First-principles data

CuZn7 (R-3m, rhombohedral) by GGA-PBEsol -> volume 13.6 Å³/atom
FeSn2 (iron distannide) (Fddd, orthorhombic) by PET-OMat-S (machine-learned potential) -> volume 19.3 Å³/atom; vs measured: FeSn2 (I4/mcm): volume = 18.97 Å³/atom (diffraction)